DFT results

GGA-PBE gives triclinic SiGe3N4O2 in P1, No. 1 a ΔE_f of -0.74 eV per atom.

GGA-PBEsol predicts that trigonal ordered MgS0.5Te0.5 in P3m1, No. 156 has a ΔE_f of -1.07 eV per atom.

GGA-PBEsol gives Cs2H4AsPO8 in Pm a ΔE_f of -1.68 eV per atom.

SevenNet-0 (machine-learned potential) gives monoclinic Sb3GaSe2S2Te2 in Cm, No. 8 (remark: doubtful: it includes the strain energy of another functional's geometry) a ΔE_f of -0.23 eV per atom.

r²SCAN gives ZrTi7N4 in Amm2 a ΔE_f of -1.43 eV per atom.

GGA-PBE predicts that rhombohedral CoAuIn4 in R-3m, No. 166 has a ΔE_f of -0.09 eV per atom.

MACE-MPA-0 (machine-learned potential) predicts that monoclinic Na2TiO3 in C2/c, No. 15 has a ΔE_f of -2.54 eV per atom. When Na2TiO3 (phase not stated) is measured, the formation enthalpy is -1591.2 kJ/mol (298 K).

PET-MAD-S 1.6 (machine-learned potential) gives monoclinic SnPbSi2Ge4 in Pm, No. 6 a ΔE_f of 0.15 eV per atom.

GGA-PBEsol gives trigonal In4Ga2P3As3 in P3m1, No. 156 a ΔE_f of -0.22 eV per atom.

PET-MAD-S 1.6+D3(BJ) (machine-learned potential) predicts that ZrSn3Se7S in Cm has a ΔE_f of -0.72 eV per atom.

LDA predicts that rock-salt AgCl in Fm-3m (remark: doubtful: it includes the strain energy of another functional's geometry) has a ΔE_f of -0.49 eV per atom. When it is measured, the formation enthalpy is -127 kJ/mol (298.15 K).

optB88-vdW predicts that rock-salt ZrC in Fm-3m (remark: doubtful: it includes the strain energy of another functional's geometry) has a ΔE_f of -1.03 eV per atom. As measured, it has a formation enthalpy of -207.1 kJ/mol (298 K).

PBE+D3 predicts that a sheet of monoclinic Bi3SbS3Te3 in Pm, No. 6 (layer number N = 1) (remark: doubtful: it includes the strain energy of another functional's geometry) has a ΔE_f of -0.24 eV per atom.

GGA-PBEsol predicts that tetragonal LiBGeO4 in I-4, No. 82 has a ΔE_f of -2.16 eV per atom.

GGA-PBEsol predicts that monoclinic Zr4PtZn in C2/m, No. 12 has a ΔE_f of -0.46 eV per atom.

r2SCAN+rVV10 gives tetragonal SnCuO2 in P4mm, No. 99 (remark: doubtful: it relaxed to a cell whose proportions differ from the given one's by over 8%) a ΔE_f of -0.96 eV per atom.

LDA predicts that a sheet of orthorhombic CrTaTe4 in Pmn21, No. 31 (layer number N = 1) (remark: doubtful: it includes the strain energy of another functional's geometry) has a ΔE_f of -0.06 eV per atom.

SevenNet-0 (machine-learned potential) predicts that orthorhombic CoCuSi2 in Pmc21, No. 26 (remark: doubtful: it relaxed to a cell whose proportions differ from the given one's by over 8%) has a ΔE_f of -0.31 eV per atom.

GGA-PBEsol predicts that cubic KGa3 in Fm-3m, No. 225 has a ΔE_f of 0.12 eV per atom.

GGA-PBE gives orthorhombic Bi2Se3 in Pnma a ΔE_f of -0.36 eV per atom. Measurements on Bi2Se3 (R-3m) find a formation enthalpy of -140.2 kJ/mol (298 K).

GGA-PBEsol predicts that cubic B4PN3 in P-43m, No. 215 has a ΔE_f of -0.67 eV per atom.

GGA-PBE gives monoclinic LaYTa2O8 in C2, No. 5 (remark: doubtful: it includes the strain energy of another functional's geometry) a ΔE_f of -3.27 eV per atom.

optB86b-vdW predicts that HfPtS4 in P2/m (remark: doubtful: it includes the strain energy of another functional's geometry) has a ΔE_f of -1.04 eV per atom.

SevenNet-l3i5+D3(BJ) (machine-learned potential) gives HfZrSSe3 in Pm a ΔE_f of -1.41 eV per atom.

PET-OMat-S+D3(BJ) (machine-learned potential) predicts that a sheet of monoclinic HfZr2SnS8 in Cm, No. 8 (layer number N = 1) has a ΔE_f of -1.28 eV per atom.

MACE-MPA-0 (machine-learned potential) gives a sheet of rhombohedral Bi3Se4 in R-3m, No. 166 (layer number N = 1) (remark: doubtful: it includes the strain energy of another functional's geometry) a ΔE_f of -0.35 eV per atom.

PBE+D3 predicts that Ga2AlInO6 in Cm (remark: doubtful: it includes the strain energy of another functional's geometry) has a ΔE_f of -2.09 eV per atom.

PET-MAD-S 1.6 (machine-learned potential) predicts that a sheet of hexagonal NbSSe in P63mc, No. 186 (layer number N = 1) (remark: doubtful: it includes the strain energy of another functional's geometry) has a ΔE_f of -1.08 eV per atom.

GGA-PBE predicts that a sheet of ordered InTe0.75S0.25 has a ΔE_f of -0.36 eV per atom.

PET-OMat-S+D3(BJ) (machine-learned potential) predicts that a sheet of monoclinic Hf2SnS3Se3 in Cm, No. 8 (layer number N = 1) has a ΔE_f of -1.03 eV per atom.

LAK predicts that monoclinic TiSnO4 in P21/c, No. 14 (remark: doubtful: it includes the strain energy of another functional's geometry) has a ΔE_f of -2.55 eV per atom.

GGA-PBEsol predicts that tetragonal Na2Zn2AsSb in P4mm, No. 99 has a ΔE_f of -0.32 eV per atom.